{"formula": "AsCaSbTh", "sg": "R3m, no. 160", "xc": "HSE06", "calculated band gap [eV]": 0.32}
{"formula": "H6RuSr2", "sg": "Fm-3m, no. 225", "xc": "HSE06", "calculated band gap [eV]": 3.64}
{"formula": "Al2MgTe4", "sg": "Fd-3m, no. 227", "xc": "r2SCAN+rVV10", "calculated band gap [eV]": 0.97}
{"formula": "Cs2PoSe3", "sg": "Cm, no. 8", "xc": "HSE06", "calculated band gap [eV]": 2.20}
{"formula": "ordered Ga0.6Al0.4Sb0.2As0.8", "sg": "Cm, no. 8", "xc": "r2SCAN", "calculated band gap [eV]": 1.18}
{"formula": "Cs2F6Se", "sg": "Fm-3m, no. 225", "xc": "HSE06", "calculated band gap [eV]": 5.73}
{"formula": "LaScZr", "sg": "R3m, no. 160", "xc": "r2SCAN", "calculated band gap [eV]": 0.00}
{"formula": "LiNiZn", "sg": "Imm2, no. 44", "xc": "PBEsol", "calculated band gap [eV]": 0.00}
{"formula": "AsCdO6Sb", "sg": "P312, no. 149", "xc": "HSE06", "calculated band gap [eV]": 3.65}
{"formula": "Bi2O2S", "sg": "Pnnm, no. 58", "xc": "G0W0 with spin-orbit coupling", "calculated band gap [eV]": 1.37}
{"formula": "GeH3Rb", "sg": "R3m, no. 160", "xc": "HSE06", "calculated band gap [eV]": 2.72}
{"formula": "Cs2PtI6", "sg": "Fm-3m", "xc": "r2SCAN", "calculated band gap [eV]": 0.75, "lab value": "optical gap = 1.3 eV (powder, UV-vis-NIR with integrating sphere)"}
{"formula": "Ca2Nb2O7", "sg": "Cc, no. 9", "xc": "evGW0", "calculated band gap [eV]": 4.11, "lab value": "Ca2Nb2O7 (phase not stated): band gap = 4.3 eV (powder)"}
{"formula": "SSe2", "sg": "C2, no. 5", "xc": "HSE06", "calculated band gap [eV]": 1.69}
{"formula": "C2K2Pd", "sg": "P-3m1, no. 164", "xc": "HSE06", "calculated band gap [eV]": 2.29, "lab value": "optical gap = 2.55 eV (at the absorption edge's inflection point, at an unstated temperature, by diffuse reflectance, on a powder)"}
{"formula": "CdCl2Cs2F2", "sg": "I4/mmm, no. 139", "xc": "HSE06", "calculated band gap [eV]": 5.35}